First-principles data

[DFT (r2SCAN)] MgHgTe2 (Pmn21): volume = 34.6 Å³/atom
[OFR2] tetragonal Li1 Sb3 Ti2 (P-4m2): volume = 20.0 Å³/atom
[PET-OMat-S (machine-learned potential)] tetragonal Co1 Ni1 Pd10 (I4/mmm): isotropic shear modulus μ (Hill approximation) = 54.60 GPa, E_Hill = 147.1 GPa, elastic modulus C11 = 204.3 GPa, elastic modulus C12 = 137.5 GPa, elastic modulus C13 = 139.8 GPa, elastic modulus C33 = 197.1 GPa
[DFT-PBEsol] Sr2BN2Cl (R-3m): formation enthalpy = -1.55 eV/atom
[BEEF-vdW] Ta2VMo (Fm-3m) (remark: without LO-TO splitting): ω_max(Γ) = 240 1/cm
[hybrid DFT (HSE06)] trigonal Cs4 Pb1 Sb4 Sn3 (P3m1), (10-10) biaxial strain, ε = -1.6%: calculated minimum direct band gap = 0.647 eV, energy difference ΔE with respect to the unstrained lattice = 2.531 meV atom⁻¹, average in-plane stress (σxx + σyy)/2 (tensile > 0) = -0.606 GPa
[DFT (r2SCAN)] hcp Au (P63/mmc): volume = 17.6 Å³/atom [expt.: volume 17.77 Å³/atom (diffraction)]
[DFT (LDA)] orthorhombic Ca2 Cd1 O3 (Immm): hole effective mass mh* harmonically averaged over directions = 1.125 mₑ
[DFT (LDA)] half-Heusler ScPdSb (F-43m), +0.5% biaxial strain in the (001) plane: volume = 20.2 Å³/atom
[DFT (r2SCAN)] orthorhombic Ni1 Pb2 Sn2 (Immm) (remark: doubtful: the cell and its end members may not have kept one structure): energy of mixing ΔE_mix (reference states: NiSn4 and NiPb4, both in space group I4/mmm) = -0.809 meV atom⁻¹
[DFT-PBEsol] Li2CaBr4 (C2/m): frequency of the lowest Γ-point optical mode (negative values denote imaginary frequencies) = 41.37 1/cm, direction-averaged optical dielectric constant = 3.057, directionally averaged long-wavelength refractive index = 1.748
[hybrid DFT (HSE06)] monoclinic P1 Ru1 Se1 (P2_1/c), external pressure of 6 GPa: calculated minimum direct band gap = 1.652 eV
[DFT (r2SCAN)] monoclinic Bi8 Pd3 Rh1 (C2/m): volume = 25.1 Å³/atom
[vdW-DF3-opt2] orthorhombic Cu1 Ga1 Se1 Te1 (I2_12_12_1), (100) biaxial strain, ε = +0.8%: energy difference ΔE with respect to the unstrained lattice = 0.399 meV atom⁻¹, average in-plane stress (σxx + σyy)/2 (tensile > 0) = 0.540 GPa
[TM] Mn3SnGe2 (P6/mmm): D(E) averaged from about 0.2 eV below to about 0.2 eV above EF = 0.412 states/eV per atom, spin polarization around the Fermi energy = -26.18 %, largest local spin magnetic moment μ_spin = 2.108 Bohr magnetons
[DFT-PBEsol] cubic Ca4 Ni1 (Pm-3m) (remark: without LO-TO splitting): ω_max(Γ) = 208 1/cm
[PET-OMat-S (machine-learned potential)] K2PtS2 (Immm), +3% biaxial strain in the (010) plane, other dimensions held: energy difference ΔE with respect to the unstrained lattice = 13.55 meV atom⁻¹, average in-plane stress (σxx + σyy)/2 (tensile > 0) = 2.714 GPa
[vdW-DF2] monoclinic Ge1 Pb3 Si2 (Cm): calculated band gap Eg = 0.00 eV
[DFT-PBEsol] tetragonal Co3 Ta1 Ti4 (P4/mmm), -0.8% [110] uniaxial strain (remark: without LO-TO splitting): ω_max(Γ) = 321 1/cm
[hybrid DFT (HSE06)] MoRh2 (Cmcm): D(E) averaged from about 0.2 eV below to about 0.2 eV above EF = 0.608 states/eV per atom
[DFT-PBEsol] NbZr2TiN2 (Amm2): formation enthalpy = -1.30 eV/atom
[r2SCAN50] orthorhombic ordered ZnS0.4Se0.6 (Imm2), -2.4% [010] uniaxial strain: calculated minimum direct band gap = 5.292 eV [expt.: ZnS0.4Se0.6 (alloy, F-43m): band gap 2.83 eV (film, optical transmittance)]
[MACE-MPA-0 (machine-learned potential)] orthorhombic Hf1 Zn5 (Cmmm): formation enthalpy = -0.13 eV/atom
[DFT-PBEsol] tetragonal Ag1 La2 (P4/mmm): volume = 28.9 Å³/atom
[MACE-MPA-0+D3(BJ) (machine-learned potential)] orthorhombic O8 Pb1 Si1 Sn5 (Imm2): volume = 18.4 Å³/atom
[vdW-DF-cx] monoclinic Au2 Cl2 Cs1 I1 (P2_1/m): volume = 29.8 Å³/atom
[DFT-PBEsol] orthorhombic Br1 H2 I3 Tl2 (Fmm2), (001) biaxial strain, ε = -0.5%: frequency of the lowest Γ-point optical mode (negative values denote imaginary frequencies) = 19.78 1/cm
[rev-vdW-DF2] In (I4/mmm), +3% biaxial strain in the (100) plane, other dimensions held (remark: doubtful): energy difference ΔE with respect to the unstrained lattice = 11.70 meV atom⁻¹
[MACE-MPA-0 (machine-learned potential)] La6BiS12 (R-3) (remark: without LO-TO splitting): ω_max(Γ) = 305 1/cm
[WC] orthorhombic Al3 Ir1 Rh2 (Cmmm): D(E) averaged from about 0.2 eV below to about 0.2 eV above EF = 0.331 states/eV per atom
[DFT (r2SCAN)] cubic Co2 Mn1 Sn1 (Fm-3m), (001) biaxial strain, ε = +3%: magnetization M = 1.32 μ_B/atom [expt.: unstrained Co2 Mn1 Sn1 (Fm-3m): saturation moment per atom 1.24 μB (low temperature compared to Tc, SQUID magnetometry)]
[DFT (r2SCAN)] Nb3Cu2AuZn6 (Cmmm): D(E) averaged from about 0.4 eV below to about 0.4 eV above EF = 0.376 states/eV per atom, max. Γ phonon freq. (computed cell) = 243.6 1/cm, energy of mixing ΔE_mix (reference states: NbCuZn2 and NbAuZn2, both in space group P4/mmm) = -0.285 meV atom⁻¹